Simulation summary

[r2SCAN with spin-orbit coupling] strontium tin selenide SrSn2Se4 (space group Fdd2, #43), using the r2SCAN-rVV10 relaxed structure (remark: it relaxed far from the starting structure): computed Eg = 1.49 eV
[LC-ωPBE] hexagonal Na3Sb, using the r2SCAN-rVV10 relaxed structure: computed Eg = 4.94 eV [measured: band gap 1.1 eV (α)]
[HISS] lutetium nitride LuN (space group Fm-3m, #225), using the r²SCAN-relaxed structure: computed Eg = 1.34 eV [measured: band gap 1.6 eV (rock-salt)]
[HSE] cesium mercury tin selenide Cs2HgSn3Se8 (space group P212121, #19): computed Eg = 2.19 eV [measured: band gap 1.96 eV (orthorhombic)]
[LC-ωPBE] Pb7O4(BO3)Br3 (space group C2/c, #15), using the r²SCAN-relaxed structure: computed Eg = 7.43 eV
[HSEsol] sulvanite Cu3NbS4: computed Eg = 2.65 eV
[r2SCAN, corrected for spin-orbit coupling] barium mercury sulfide BaHgS2 (space group Pmc21, #26): computed Eg = 1.46 eV
[PBE+D3] Li2PbGeS4 (space group I-42m, #121): computed Eg = 2.21 eV [measured: band gap 2.41 eV (tetragonal)]
[r2SCAN0] Li2In2SiSe6 (space group Cc, #9), using the r2SCAN-rVV10 relaxed structure: computed Eg = 3.38 eV [measured: band gap 2.54 eV (powder)]
[PBE+D3] TlAgSe2 (space group P-31m): computed Eg = 0.00 eV [measured: TlAgSe2 (phase not stated): band gap 0.7 eV]
[QSGW with the vertex] hexagonal perovskite Ba5Ta4O15, using the r²SCAN-relaxed structure: computed Eg = 5.90 eV [measured: band gap 3.9 eV (layered perovskite type, powder)]
[GGA-PBEsol] α-Fe2O3 (space group R-3c, #167): computed Eg = 0.34 eV [measured: band gap 2.2 eV (hematite)]
[CAM-B3LYP] orthorhombic LaScO3, using the r²SCAN-relaxed structure: computed Eg = 9.08 eV [measured: band gap 6.0 eV (onset of optical conductivity)]
[HISS] barium boride BaB6 (space group Pm-3m, #221), using the r²SCAN-relaxed structure: computed Eg = 0.55 eV
[r2SCAN0] anatase TiO2 (space group I41/amd, #141): computed Eg = 4.79 eV [measured: band gap 3.2 eV (anatase, bulk value)]
[HSE] Ca10Ge16B6O51 (space group Pba2, #32): computed Eg = 4.99 eV
[r2SCAN0] Bi4O3(BO3)2 (space group P21/c, #14): computed Eg = 5.08 eV [measured: band gap 3.02 eV]
[evGW0] cesium yttrium cadmium selenide CsYCdSe3 (space group Cmcm, #63), using the r2SCAN-rVV10 relaxed structure: computed Eg = 3.90 eV [measured: optical gap 2.54 eV (for light along the 11.1 Å axis, at an unstated temperature, by optical absorption, on a single crystal)]
[vdW-DF3-opt2] zinc-blende InSb (space group F-43m, #216): computed Eg = 0.00 eV [measured: band gap 0.17 eV (ZnS type, 298 K)]
[vdW-DF3-opt2] CsIO3 (space group R3m, #160): computed Eg = 2.77 eV [measured: band gap 4.2 eV (powder)]
[HISS] jeppeite (K2Ti6O13) (space group C2/m), on the r2SCAN structure: computed Eg = 5.24 eV [measured: band gap 3.5 eV (powder)]
[PBE0] rhombohedral perovskite CsGeI3, using the r2SCAN-rVV10 relaxed structure: computed Eg = 1.56 eV [measured: band gap 1.6 eV]
[r2SCANh] CaZn2P2 (space group P-3m1): computed Eg = 1.60 eV
[r2SCAN+rVV10] Rb4Ge(P2S6)2 (space group C2/c, #15): computed Eg = 2.44 eV [measured: Rb4Ge(P2S6)2 (monoclinic): band gap 3.0 eV]